DFT results

When ZnTiO3 (R-3) is measured, the band gap is 3.1 eV. With GGA-PBE, we obtain for LiNbO3-type ZnTiO3 (R3c) a calculated E_gap of 2.89 eV.

With GGA-PBEsol, we obtain for tetragonal ordered TiGa0.5Al0.5(110) (No. 123) (6.0 Å film) a density of states within about 0.2 eV of the Fermi energy of 1.226 states/eV per atom.

Calculations on the In_Sn defect in Hf2CSn MAX phase (1 in 8) with r²SCAN yield a density of states within about 0.4 eV of the Fermi energy of 0.318 states/eV per atom.

With PBEsol+D3, we obtain for trigonal InAl2Sb3 (No. 156) a calculated largest spacing between adjacent energy levels near the Fermi level of 0.788 eV and a calculated electronic gap between occupied and empty levels of 0.788 eV.

Calculations on MgZn5O6 (Cm) with HSE yield a calculated E_gap of 2.76 eV.

With GGA-PBEsol, we obtain for orthorhombic TiNiSi(010) (7.3 Å film) a surface energy γ of 2.83 J/m2.

As measured, GeO2 (P3221) has a band gap of 6.6 eV (hexagonal, quartz type). Calculations on α-quartz germania (No. 154) with PBE+D3 yield a calculated largest spacing between adjacent energy levels near the Fermi level of 3.418 eV and a calculated electronic gap between occupied and empty levels of 3.418 eV.

Experiment gives AlAs (F-43m) a volume of 22.67 Å³/atom (diffraction). With PET-MAD-S 1.6 (machine-learned potential), we obtain for cubic aluminum arsenide a volume of 22.9 A^3/atom.